DFT results

Experiment gives unstrained SrBi2Ta2O9 (orthorhombic layered perovskite, Cmc21) a density of 8.785 g/cm³ (theoretical density from lattice constants). Experiment gives unstrained SrBi2Ta2O9 (I4/mmm) a = 3.927, c = 25.142 Å (diffraction). strontium bismuth tantalate [I4/mmm] (-3% isotropic strain within the (001) plane) was studied in r²SCAN, where its unit cell dimension a equals 3.793 Å, its lattice constant c equals 25.51 Å, its density equals 9.150 g/cm³, its average nearest-neighbour interatomic distance equals 2.093 Å, its minimum first-shell coordination distance d_min of O equals 1.899 Å and its distance from O to its farthest first-shell neighbor equals 2.287 Å.

Experiment gives InSb (P63mc) a = 4.571, c = 7.522 Å (nanostructure, X-ray diffraction). Experiment gives unstrained InSb (zincblende, F-43m) a density of 5780 kg/m³ (298 K). Within GGA-PBE, wurtzite indium antimonide [P6_3mc] (+2% isotropic strain within the (11-20) plane) is found to have a unit cell dimension a of 4.737 Å, a lattice constant c of 7.856 Å, a density of 5.233 g/cm³, an average nearest-neighbour interatomic distance of 2.887 Å, a minimum first-shell coordination distance d_min of Sb of 2.887 Å and a distance from Sb to its farthest first-shell neighbor of 2.922 Å.

Within PBE+D3(BJ), MoNbS3Se [P3m1] is found to have a unit cell dimension a of 3.251 Å, a lattice constant c of 12.15 Å, a density of 5.438 g/cm³ and an average nearest-neighbour interatomic distance of 2.453 Å.

SnTe4W [P2/m] (at 4 gigapascals) was studied in rev-vdW-DF2, where its unit cell dimension a equals 5.954 Å, its b lattice parameter equals 3.617 Å, its lattice constant c equals 7.511 Å, its density equals 8.393 g/cm³, its average nearest-neighbour interatomic distance equals 2.746 Å and its average distance from the Te site to its 3 nearest neighbors equals 2.856 Å.